{"compound": "4H-tin disulfide", "space_group": "P63mc", "method": "HSE06+D3", "computed least direct gap [eV]": 2.37, "density [g/cm³]": 4.64, "energy above competing phases [meV/atom]": -81, "measured": "SnS2 (CdI2 type, P-3m1): smallest direct gap = 2.88 eV (single crystal, forbidden direct transitions, optical absorption); SnS2 (berndtite, P-3m1): density = 4.5 g/cm³ (synthetic)"}
{"compound": "wurtzite InN", "space_group": "P63mc", "method": "r2SCAN+rVV10", "computed least direct gap [eV]": 0.06, "measured": "band gap = 0.7 eV (300 K, direct)"}
{"compound": "MgZn2As2 (magnesium zinc arsenide)", "space_group": "P-3m1", "method": "r2SCAN+rVV10", "computed least direct gap [eV]": 1.25}
{"compound": "BaHo2NiO5 (barium holmium nickel oxide)", "space_group": "Immm", "method": "HSE06 hybrid DFT", "remark": "4f levels left out", "computed least direct gap [eV]": 3.85}
{"compound": "M-type yttrium tantalate", "method": "HSE06 hybrid DFT", "computed least direct gap [eV]": 5.91, "computed band gap with spin-orbit coupling [eV]": 5.74, "measured": "optical gap = 5.0 eV (single crystal, absorption edge from Tauc plots of polarized transmittance), band gap = 5.0 eV (transmittance)"}
{"compound": "Ca3Lu2Ta2Mo3O20", "space_group": "P2/c", "method": "HSE06 hybrid DFT", "computed least direct gap [eV]": 4.84, "density [g/cm³]": 6.33, "energy above competing phases [meV/atom]": 17}
{"compound": "LaB3O6 (lanthanum metaborate)", "space_group": "P21", "method": "HSE06 hybrid DFT", "computed least direct gap [eV]": 7.22, "density [g/cm³]": 5.02, "energy above competing phases [meV/atom]": 17, "measured": "LaB3O6 (C2/c): density = 4.219 g/cm³ (single crystal, calculated from X-ray cell)"}
{"compound": "Er2HfSeS4", "space_group": "Pnma", "method": "HSE06 hybrid DFT", "remark": "4f levels left out", "computed least direct gap [eV]": 1.84}